DFT results

cubic BeAl2S4 in #227 / HSE06 hybrid DFT / calculated direct band gap 3.21 eV
tetragonal Ag5Hg2Cl9 in #139 / HSE06 hybrid DFT / calculated band gap Eg 1.60 eV
orthorhombic AuTe2Br in #63 / r2SCAN+D4 / formation energy per atom -0.18 eV per atom
orthorhombic molybdenum(III) oxide in #60 / r2SCAN+U / calculated band gap Eg 3.21 eV
W3ReB2 in Fmm2, no spin / r2SCAN meta-GGA / modulus of rigidity 171 GPa / Young's modulus E 444 GPa
monoclinic RaLuCuSe3 in #11 / r2SCAN meta-GGA / relative mass loss Δm/m0 for the first Se removal step 5.6 %
low-cristobalite aluminum phosphate in #20 / AFQMC on cohesion (against r2SCAN) / AFQMC correction to the cohesive energy -0.03 eV per atom
orthorhombic cobalt chloride in #60 / DFT (PBE) / volume 19.6 Å³/atom [observed: CoCl2 (R-3m): volume = 21.09 Å³/atom (diffraction)]
orthorhombic BiTaSe3 in #28 / DFT (PBE) / mass per unit volume 8.26 g/cc / decomposition energy (negative if stable) 58 meV per atom / E_coh per atom 4.27 eV per atom / N(EF) 0.54 per eV per atom
triclinic Na11Ni4Te3O19 in #1 / r2SCAN+U / formation energy per atom -1.62 eV per atom
trigonal Hf2ZrO6 in #164 / r2SCAN meta-GGA / volume 10.8 Å³/atom
stibnite-type BiSbSe3 / r2SCAN+rVV10 / mass per unit volume 6.73 g/cc / decomposition energy (negative if stable) 5 meV per atom / E_coh per atom 3.05 eV per atom